Computed values

Task: estimate the PBEsol result for monoclinic Fe2Mn (C2/m) (-2.25% axial strain in the [100] direction) (remark: doubtful).
Answer: volume 10.2 Å^3/atom

Task: estimate the GW (G0W0 from PBEsol) result for wurtzite beryllium telluride ((0001) biaxial strain, ε = -1.5%) (remark: doubtful: the step to a band edge, which was taken from another method's bands, may not hold here).
Answer: theoretical bandgap energy 2.75 eV
In experiments on unstrained BeTe (F-43m), the band gap is 2.8 eV (indirect).

Q: What does PBE give for rhombohedral GeO12SiSn2Zn4 (R3) (P = 10 GPa)?
A: The me* is 0.23 mₑ.

Q: What does PBEsol give for tetragonal Cu2FeSnSe4 (CFTSe) (I-42m)?
A: The a-axis length is 5.665 Å, the lattice parameter c is 11.08 Å, the density is 5.770 g/cc, the average distance from each atom to its closest neighbor is 2.400 Å, the minimum distance from Se to its nearest neighbors is 2.360 Å and the longest Se bond length in the first coordination shell is 2.640 Å.
In experiments on Cu2FeSnSe4 (I-42m), a = 5.704, c = 11.261 Å (polycrystal, X-ray diffraction) and the density is 5.6 g/cm³ (tetragonal).